{"compound": "NiAs-type TiAs", "space_group": "P63/mmc", "system": "+1.6% biaxial strain in the (0001) plane", "method": "MS2", "volume [Å³ per atom]": 17.6}
{"compound": "K2Ca2Cl5Br", "space_group": "Cmmm", "method": "GGA-PBEsol", "volume [Å³ per atom]": 31.0}
{"compound": "vacancy-ordered double perovskite Rb2TiCl6", "expt.": "volume = 27.13 Å³/atom (diffraction)", "method": "GGA-PBE", "volume [Å³ per atom]": 30.0}
{"compound": "Sn2Si3Ge5", "space_group": "I-4m2", "system": "-0.8% uniaxial strain along [110]", "method": "GFN1-xTB (tight binding)", "volume [Å³ per atom]": 24.8}
{"compound": "HfTiMo2", "space_group": "P2/m", "system": "at 4.5 GPa", "method": "r²SCAN", "volume [Å³ per atom]": 16.6}
{"compound": "LaCo2B2", "space_group": "I4/mmm", "system": "ε_biax = +0.8% in the (001) plane", "method": "SevenNet-0 (machine-learned potential)", "volume [Å³ per atom]": 13.3}
{"compound": "D022 MoAl3", "expt.": "MoAl3 (Cm): volume = 15.11 Å³/atom (diffraction)", "method": "GGA-PBEsol", "volume [Å³ per atom]": 14.9}
{"compound": "ordered Sn0.125Si0.375Ge0.5", "space_group": "Cm", "system": "Cm configuration, 46% heteroatomic pairs", "method": "GGA-PBE", "volume [Å³ per atom]": 23.7}
{"compound": "Sb4S3Se3", "space_group": "Pmc21", "system": "+1.2% uniaxial strain along [001]", "method": "PBE+D3(BJ)", "volume [Å³ per atom]": 24.8}
{"compound": "ordered Sn0.375Si0.625", "space_group": "Cmm2", "system": "uniaxial [100] strain of +2%", "method": "GGA-PBEsol", "volume [Å³ per atom]": 25.1}
{"compound": "SiC", "space_group": "P-6m2", "expt.": "SiC (R3m): volume = 10.35 Å³/atom (diffraction)", "method": "r²SCAN", "volume [Å³ per atom]": 9.0}
{"compound": "YIn2N3", "space_group": "P-3m1", "method": "GGA-PBE", "volume [Å³ per atom]": 13.6}
{"compound": "KBi2", "space_group": "Fd-3m", "method": "r²SCAN", "volume [Å³ per atom]": 36.2}
{"compound": "NbMnC", "space_group": "Pnc2", "system": "uniaxial [001] strain of +3.6%", "method": "SevenNet-0 (machine-learned potential)", "volume [Å³ per atom]": 12.1}
{"compound": "MnCl2", "space_group": "P-3m1", "method": "LDA", "remark": "not the ground state", "volume [Å³ per atom]": 20.6}
{"compound": "Cd2B2O5", "space_group": "P-1", "expt.": "volume = 11.68 Å³/atom (293 K, diffraction)", "method": "PET-OMAD-S (machine-learned potential)", "volume [Å³ per atom]": 11.7}
{"compound": "WNb3O8", "space_group": "Pmmm", "method": "PW91", "volume [Å³ per atom]": 11.8}
{"compound": "SiGe5P8", "space_group": "Pm", "system": "at 4 GPa", "method": "revTPSS", "volume [Å³ per atom]": 21.0}
{"compound": "TeMoO6", "space_group": "P4/mmm", "system": "under an applied pressure of 10 GPa", "method": "PET-OMat-S (machine-learned potential)", "volume [Å³ per atom]": 13.2}
{"compound": "Cu6S2HCl", "space_group": "C2", "method": "GGA-PBE", "volume [Å³ per atom]": 14.7}
{"compound": "CdMnSe2", "space_group": "Pm", "system": "ε_biax = +2% in the (100) plane", "method": "PET-OMat-S (machine-learned potential)", "volume [Å³ per atom]": 28.4}
{"compound": "GaAlNP", "space_group": "Pmm2", "system": "uniaxial [100] strain of +0.75%", "method": "GGA-PBEsol", "volume [Å³ per atom]": 15.1}
{"compound": "NbNiGe2Si2", "space_group": "F222", "method": "GGA-PBEsol", "volume [Å³ per atom]": 14.5}
{"compound": "SbBP2", "space_group": "P-4m2", "method": "GGA-PBE", "volume [Å³ per atom]": 18.3}
{"compound": "hexagonal CdS", "expt.": "volume = 25.12 Å³/atom (diffraction)", "method": "AM05", "volume [Å³ per atom]": 25.0}
{"compound": "rutile SnO2", "space_group": "P42/mnm", "system": "ε_biax = +3% in the (001) plane", "expt.": "unstrained SnO2 (P42/mnm): volume = 11.91 Å³/atom (diffraction)", "method": "PET-MAD-S 1.6 (machine-learned potential)", "volume [Å³ per atom]": 12.6}
{"compound": "MnFePt6", "space_group": "P4/mmm", "method": "GGA-PBE", "volume [Å³ per atom]": 15.0}
{"compound": "AgIn", "space_group": "P-3m1", "system": "ε_biax = +3% in the (0001) plane", "method": "r²SCAN", "volume [Å³ per atom]": 21.8}
{"compound": "HfV5N6", "space_group": "P-6m2", "method": "GGA-PBEsol", "volume [Å³ per atom]": 8.8}
{"compound": "Fe2CoCu", "space_group": "Pmmm", "method": "PET-OMat-S (machine-learned potential)", "volume [Å³ per atom]": 11.4}
{"compound": "Ba2Si3", "space_group": "Imm2", "method": "GGA-PBEsol", "volume [Å³ per atom]": 29.6}
{"compound": "alpha-GaN", "system": "ε_biax = +1.5% in the (0001) plane", "expt.": "unstrained GaN (P63mc): volume = 11.52 Å³/atom (diffraction)", "method": "PET-OMat-S (machine-learned potential)", "volume [Å³ per atom]": 12.0}